Calculated properties

Task: estimate the LDA result for a (11-20) slab of hexagonal HfSe (space group P-6m2, no. 187) (5.2 Å film).
Answer: calculated band-gap energy 0.00 eV

Q: What does r²SCAN+rVV10 give for orthorhombic MnIrSi (space group Pnma, no. 62)?
A: The calculated band-gap energy is 0.00 eV.

In experiments on La2O3 (P-3m1), the band gap is 5.5 eV (optical edge).
Q: What does HSE06@PBE give for hexagonal La<sub>2</sub>O<sub>3</sub>?
A: The calculated band-gap energy is 5.74 eV.

In experiments on Si0.5Ge0.5 (alloy, amorphous), the optical gap is 1.45 eV (film, hydrogenated a-Si,Ge:H, about 50 at.% Ge, glow discharge, Tauc plot).
Q: What does HSE06@PBE give for a (001) slab of orthorhombic SiGe (space group Pmma, no. 51) (22.0 Å film, hydrogen-capped)?
A: The calculated band-gap energy is 1.23 eV.

In the lab, AgInS2 (Pna21) shows a band gap of 2.01 eV (10 K, photoluminescence).
Task: estimate the r²SCAN result for orthorhombic AgInS<sub>2</sub>.
Answer: calculated band-gap energy 0.97 eV

Q: What does PBEsol give for a (010) slab of Sr2PbO4-type Cd<sub>2</sub>SnO<sub>4</sub> (5.0 Å film)?
A: The calculated band-gap energy is 0.92 eV.

Q: What does LDA give for Be6Te5Se (space group Cm)?
A: The calculated band-gap energy is 1.76 eV.

Q: What does LDA give for GaBAs2 (space group P3m1) (remark: doubtful: the gap is so narrow that the bands may be crossed or inverted)?
A: The calculated band-gap energy is 0.03 eV.

Task: estimate the PBEsol result for a nanosheet of PbICl.
Answer: calculated band-gap energy 2.66 eV

Q: What does PBEsol give for trigonal ScInAlN<sub>3</sub> (space group P3m1, no. 156)?
A: The calculated band-gap energy is 1.62 eV.

Task: estimate the HSE06 result for orthorhombic Si<sub>2</sub>CSn (space group Pmn2<sub>1</sub>, no. 31).
Answer: calculated band-gap energy 0.89 eV

In the lab, Pb2WO5 (C2/m) shows a band gap of 3.9 eV (powder, UV/Vis reflectance absorption edge).
Task: estimate the HSE06@PBE result for Pb2WO5 (space group C2/m).
Answer: calculated band-gap energy 4.23 eV